DFT results

Q: What does r²SCAN give for ordered Ba0.5Sr0.5P2N4 in Imm2?
A: The E_f is -1.05 eV/atom.

Task: estimate the DD-RSH-CAM with spin-orbit coupling result for BaPbBr4 in Pmn21.
Answer: calculated band-gap energy 4.30 eV

As measured, CdCO3 (R-3c) has a bulk modulus of 98 GPa (powder, 295 K, X-ray P-V data to 7.3 GPa).
Task: estimate the r²SCAN result for calcite-type CdCO3.
Answer: bulk elastic modulus 106 GPa

Task: estimate the r2SCAN with spin-orbit coupling result for AuRb2As in Cmcm.
Answer: r2SCAN spin splitting at the valence band maximum 0.000 meV, Rashba parameter at the VBM (r2SCAN) 0.00 eV Å, spin splitting at the bottom of the conduction band with the r2SCAN meta-GGA 0.000 meV, CBM Rashba splitting parameter calculated with r²SCAN 0.00 eV Å and valley splitting energy at the top of the valence band with the r2SCAN meta-GGA 0.000 meV

Q: What does r²SCAN give for CaSrSb in I4/mmm (non-spin-polarized)?
A: The bulk elastic modulus is 35 GPa.

Q: What does r²SCAN give for FeCs2H5 in Cm?
A: The magnetic moment is 0.00 Bohr magnetons per atom.

Q: What does r²SCAN give for Ir3MgCa2 in P63/mmc (remark: the magnetic order is undecided)?
A: The maximum local moment m_max is 0.17 μB, the μ_0M_s is 0.05 T, the modulus of the electron spin polarization P(EF) is 44 % and the ferromagnetic stabilization energy relative to the lowest competing magnetic order is 1.2 meV per magnetic atom.

Q: What does HSE give for PtLaTe in P63/mmc?
A: The calculated band-gap energy is 0.00 eV.

Q: What does r2SCAN+rVV10 give for Hg2LiCsS3 in Pmm2?
A: The cell volume per atom is 25.7 Å^3/atom.

Q: What does GGA-PBE give for KPrZr2F12 in R-3m?
A: The calculated density is 2.66 g cm⁻³ and the formation energy ΔEcp relative to the most competing phases is 22 meV per atom.

Task: estimate the r²SCAN result for TiMgSrO4 in Pnma.
Answer: cell volume per atom 11.8 Å^3/atom

Q: What does r²SCAN give for NbTiGdN4 in Amm2?
A: The cell volume per atom is 11.6 Å^3/atom.

Task: estimate the r²SCAN result for AlMgLiF6 in P2.
Answer: bulk elastic modulus 99 GPa

Q: What does r2SCAN+U give for MnF4 in I41/a (element: Li)?
A: The V_avg for Li intercalation is 5.24 V and the interstitial lithium storage capacity is 51 mAh/g.

Task: estimate the DD-r2SCANH with spin-orbit coupling result for SrPbLuTaO6 in R3.
Answer: calculated band-gap energy 5.21 eV

Task: estimate the r²SCAN result for AgCsF3 in I4/mcm.
Answer: calculated density 5.53 g cm⁻³ and cohesive energy per atom 3.32 eV/atom

Q: What does HSE give for BiCaCs in P4/nmm?
A: The cell volume per atom is 45.8 Å^3/atom.

Q: What does G0W0 with the Bethe-Salpeter equation (from r2SCAN) give for Rb2Se in P-62m?
A: The calculated optical energy gap from BSE on top of G0W0 is 3.11 eV, the lowest direct exciton energy (G0W0+BSE) is 3.11 eV and the calculated excitonic binding energy entering the optical bandgap is 0.32 eV.

Q: What does r²SCAN give for OsLiO3 in R-3c?
A: The cell volume per atom is 9.9 Å^3/atom.

Task: estimate the HSE result for AuTlF4 in I4/mcm.
Answer: cell volume per atom 20.0 Å^3/atom

Task: estimate the r2SCAN linear response, mean field result for WBO4 in I41/amd (transition: Néel).
Answer: mean-field Néel temperature T_N from linear-response theory 224 K

Q: What does r²SCAN give for Ce3B12N2 in I4/mmm?
A: The calculated density is 5.14 g cm⁻³, the formation energy ΔEcp relative to the most competing phases is 84 meV per atom, the cohesive energy per atom is 6.40 eV/atom and the DOS at EF is 0.26 per eV per atom.

Q: What does r²SCAN give for Tl2Li3 in R-3m?
A: The calculated density is 7.26 g cm⁻³, the formation energy ΔEcp relative to the most competing phases is -3 meV per atom, the cohesive energy per atom is 2.05 eV/atom and the DOS at EF is 0.22 per eV per atom.

Q: What does r²SCAN give for Tb2S3 in Cmcm (remark: 4f moments left out)?
A: The magnetic moment is 0.00 Bohr magnetons per atom.

Task: estimate the r²SCAN result for BaSi6ON8 in Pnnm.
Answer: magnetic moment 0.00 Bohr magnetons per atom

Task: estimate the r²SCAN result for WPdBa2O6 in Fm-3m.
Answer: calculated density 7.78 g cm⁻³, formation energy ΔEcp relative to the most competing phases 64 meV per atom and cohesive energy per atom 5.73 eV/atom

Q: What does r²SCAN give for Sr2CuO2Cl2 in I4/mmm?
A: The calculated density is 4.58 g cm⁻³ and the cohesive energy per atom is 4.63 eV/atom.

Q: What does GGA-PBE give for YHSe in P-62m?
A: The calculated band-gap energy is 1.18 eV.

Q: What does r2SCAN+rVV10 give for Pb9C36ClF17 in P1?
A: The E_f is -1.07 eV/atom.

Q: What does r2SCAN+rVV10 give for CaTiN2 in Pmmn?
A: The shear modulus of elasticity is 63 GPa and the Young modulus is 164 GPa.

Task: estimate the r²SCAN result for Sr2AuP in P21/m.
Answer: magnetic moment 0.00 Bohr magnetons per atom

Q: What does r²SCAN give for Pb2TiO6C in R-3?
A: The calculated density is 6.20 g cm⁻³, the formation energy ΔEcp relative to the most competing phases is 72 meV per atom and the cohesive energy per atom is 5.44 eV/atom.